First-principles data

CO2 in Pa-3, #205, under 4 GPa by r2SCAN+D3(BJ) → lowest optical phonon at the zone centre (negative if imaginary) 109.0 cm⁻¹
BaCdH4F8 in F222, #22 by SevenNet-0+D3(BJ) (machine-learned potential) → lowest optical phonon at the zone centre (negative if imaginary) 24.45 cm⁻¹
matlockite-type BaFCl by PBEsol → lowest optical phonon at the zone centre (negative if imaginary) 80.22 cm⁻¹, mean electronic relative permittivity 3.055, long-wavelength refractive index (mean over directions) 1.748, birefringence (extraordinary less ordinary index) -0.013; vs expt.: refractive index 1.64 (tetragonal, single value)
Mo-Hg compound Mo3Hg in Pm-3n, #223 by PET-OMat-S (machine-learned potential) → lowest optical phonon at the zone centre (negative if imaginary) 60.92 cm⁻¹
BaNiS2O8 in R-3 by SevenNet-0 (machine-learned potential) → lowest optical phonon at the zone centre (negative if imaginary) 75.64 cm⁻¹
Pd-Co compound Pd6Co in C2/m, #12 by EAM (force field) → lowest optical phonon at the zone centre (negative if imaginary) 94.45 cm⁻¹
Cs2La2SSe3 in P3m1, #156 by r2SCAN → lowest optical phonon at the zone centre (negative if imaginary) 31.53 cm⁻¹
magnesium sodium tin selenide MgNa2SnSe4 in I-4, #82 by PET-MAD-S 1.6 (machine-learned potential) → lowest optical phonon at the zone centre (negative if imaginary) 54.00 cm⁻¹
PrNiSi in P4/nmm by PET-OMat-S (machine-learned potential) → lowest optical phonon at the zone centre (negative if imaginary) 100.0 cm⁻¹
C3S8 in P-1, #2, under 1 GPa by r2SCAN+D3(BJ) → lowest optical phonon at the zone centre (negative if imaginary) 44.28 cm⁻¹
Pd3Au2Ga2 in C2/m by PBEsol → lowest optical phonon at the zone centre (negative if imaginary) 66.09 cm⁻¹
NbWMo2Rh2 in Imm2 by SevenNet-l3i5 (machine-learned potential) → lowest optical phonon at the zone centre (negative if imaginary) -69.57 cm⁻¹
Mo-Zn compound MoZn2 in Cmcm, #63 by PET-OMat-S (machine-learned potential) → lowest optical phonon at the zone centre (negative if imaginary) 115.0 cm⁻¹
CClN in Pmmn, #59, under 3 GPa by PBEsol+D3(BJ) → lowest optical phonon at the zone centre (negative if imaginary) 99.18 cm⁻¹
barium cobalt oxide BaCo4O7 in P63/m, #176 by PBEsol (remark: not the ground state; doubtful) → lowest optical phonon at the zone centre (negative if imaginary) 56.31 cm⁻¹
strontium nickel antimonide Sr4Ni3Sb in Pmm2, #25 by MACE-MPA-0 (machine-learned potential) → lowest optical phonon at the zone centre (negative if imaginary) 41.30 cm⁻¹
C18H15ClF3NO in P1 by SevenNet-l3i5+D3(BJ) (machine-learned potential) → lowest optical phonon at the zone centre (negative if imaginary) 37.10 cm⁻¹
vanadium sulfide VS2, two-dimensional structure, in the unit cell of TaS2 by SevenNet-0 (machine-learned potential) → lowest optical phonon at the zone centre (negative if imaginary) 60.14 cm⁻¹
KAg3HgC6N6 in P312, #149 by SevenNet-0 (machine-learned potential) → lowest optical phonon at the zone centre (negative if imaginary) 26.72 cm⁻¹
sodium chromium oxide Na2CrO4 in R-3, #148, -1% isotropic strain within the (0001) plane by PBEsol → lowest optical phonon at the zone centre (negative if imaginary) 46.85 cm⁻¹, mean electronic relative permittivity 2.669, long-wavelength refractive index (mean over directions) 1.634, birefringence (extraordinary less ordinary index) 0.004; vs expt.: unstrained Na2CrO4 (Cmcm): refractive index 1.788 (powder, at 589 nm, greatest principal value, grain immersion in white light)
CH2ClI in Pna21, #33 by r2SCAN+D3(BJ) → lowest optical phonon at the zone centre (negative if imaginary) 12.94 cm⁻¹
Zn3Be2S4Se in I-4m2 by SevenNet-l3i5+D3(BJ) (machine-learned potential) → lowest optical phonon at the zone centre (negative if imaginary) 70.77 cm⁻¹
Zr2V2SiGe in I4mm, #107 by PET-OMat-S (machine-learned potential) → lowest optical phonon at the zone centre (negative if imaginary) 132.1 cm⁻¹
RbBrCl2 in R-3m, #166 by PET-OMAD-S (machine-learned potential) → lowest optical phonon at the zone centre (negative if imaginary) 52.32 cm⁻¹